| formula | space group | system | functional | remark | atomic volume [Å³ per atom] | measured |
|---|---|---|---|---|---|---|
| Ge5Si | I-4m2 | - | r2SCAN | - | 22.3 | - |
| YAgS2 | P2/m | - | mBEEF | doubtful: this method may have relaxed the cell to another structure than the given one | 24.4 | - |
| TiPt2Ga | P63/mmc | - | HSEsol | - | 15.6 | - |
| K2HgSiSe4 | I-42m | uniaxially strained by -1.2% along [001] | PET-MAD-S 1.6 (machine-learned potential) | - | 27.3 | - |
| GaAl4P4Sb | R3m | - | LDA | - | 21.4 | - |
| ordered GaAs0.8Sb0.2 | R3m | at a pressure of 6 GPa | GFN1-xTB (tight binding) | - | 23.0 | - |
| ordered Mg0.2Cd0.8Se | R3m | - | LDA | - | 27.2 | - |
| W2MoB2 | P4/mbm | - | LAK | - | 11.6 | - |
| LaRuAsO | P4/nmm | - | r²SCAN+rVV10 | - | 18.0 | - |
| ordered InP0.5As0.5 | R3m | +2% isotropic strain within the (0001) plane | MS1 | - | 28.1 | - |
| RbO4Cl | I-42m | - | MACE-MPA-0 (machine-learned potential) | - | 20.0 | RbO4Cl (Pnma): volume = 16.82 Å³/atom (diffraction) |
| Ta2Ru2IrCo3 | C2/m | - | r2SCAN | - | 13.3 | - |